DFT results

compound	space group	system	functional	remark	result	observed
S$_3$SeZn$_4$	Amm2	-	GGA-PBE	-	formation energy -0.78 eV per atom	-
BiSbTe$_3$	P2/m	-	PBE+D3(BJ)	-	unit-cell edge length a 7.502 Å; b 4.320 Å; unit-cell parameter c 10.46 Å; ρ 7.189 g cm⁻³; nearest-neighbor distance averaged over all atoms 3.048 Å; β angle of the conventional unit cell 103.4 degrees	-
Si$_2$Sn	P$\bar{3}$m1	-	HSE06	-	theoretical energy band gap 0.58 eV	-
Ge$_2$N$_4$Si	P2$_1$/m	(010) slab, 7.6 Å thick layer	GGA-PBEsol	-	VBM depth below vacuum 5.94 eV	-
hafnium nickel stannide half-Heusler	-	-	r²SCAN	-	volume 18.6 Å³ per atom	volume 18.76 Å³/atom (diffraction)
TiGe	P63/mmc	(0001) surface, 12.7 Å film	GGA-PBEsol	-	DOS at the Fermi level 0.441 states/eV per atom	-
Janus SSeSn	-	atomically thin sheet, 1-layer-thick film	HSEsol	doubtful	E$_{vac}$ − E$_{CBM}$ 5.28 eV	-
BaHfO$_6$SrZr	P4/mmm	-	GGA-PBEsol	-	unit-cell edge length a 4.143 Å; unit-cell parameter c 16.57 Å	-